DFT results

compound; symmetry; functional; volume [Å³ per atom]; observed
CuGeHYb; P4/nmm; GGA-PBE; 14.6; -
RbK2AsO4; I-42m; r²SCAN; 19.2; -
As2BeNa4; R-3m; r²SCAN; 25.0; -
AgMoZn6; Fm-3m; r²SCAN; 14.5; -
As14BaSr2; P2_1/c; r2SCAN+rVV10; 26.6; -
Sb2SeTe2; R3m; HSE06+D3; 29.0; Sb2SeTe2 (R-3m): volume = 30.32 Å³/atom (302 K, diffraction)
Ca5Hf2N8Ta2; P-3m1; r2SCAN+rVV10; 13.5; -
Al2WO6; P-31m; r2SCAN+rVV10; 9.2; -
NiVO3; P-1; r2SCAN+U; 9.8; -
CaNaSb; P-62m; r2SCAN+rVV10; 28.5; -
KC2O3F3; Cm; r²SCAN; 14.2; -
PPdSc; F-43m; r2SCAN+rVV10; 17.6; -